First-principles data

Within hybrid DFT (HSE06), Cr3N4Nb4W (space group Amm2) (-0.5% uniaxial strain along [100]) is found to have an average volume per atom of 11.2 Å³/atom.
Within MS0, S2Sn (space group R-3m) is found to have a calculated E_gap of 1.94 eV. Experiment gives S2Sn (CdI2 type, berndtite, P-3m1) a band gap of 2.2 eV.
Within DFT (r2SCAN), Al5As3N7P (space group P3m1) is found to have a mass density of 3.535 g/cm³, a mean nearest-neighbour (NN) spacing of 1.944 Å, a unit cell dimension a of 3.175 Å, a c lattice constant of 26.30 Å and a mean distance between the As site and its first-shell neighbors of 2.319 Å.
Ag6CsRbTe4 (space group C2/m) (+0.8% uniaxial strain along [001]) was studied in DFT (r2SCAN) (remark: doubtful: the result may have an error that comes from the set-up or the analysis), where its hole effective mass mh* harmonically averaged over directions equals 0.559 m_0.
Within MACE-MPA-0 (machine-learned potential), Cd4S5Sn (space group R-3m) is found to have a lowest Γ-point phonon frequency excluding acoustic modes (imaginary reported as negative) of 42.64 cm^-1.
Within hybrid DFT (HSE06), FrCs3H4O4 (space group P1) (P1 order with 40% unlike pairs) is found to have a calculated E_gap of 4.97 eV.
A15 PdV3 (+1.5% uniaxial strain along [111]) was studied in r2SCAN+D3(BJ)+SOC, where its average volume per atom equals 13.5 Å³/atom. When unstrained PdV3 (Pm-3n) is measured, the volume is 14.07 Å³/atom (diffraction).
Within hybrid DFT (HSE06), In2Ir3Sc2 (space group R3m) is found to have a ΔEf of -0.75 eV atom⁻¹.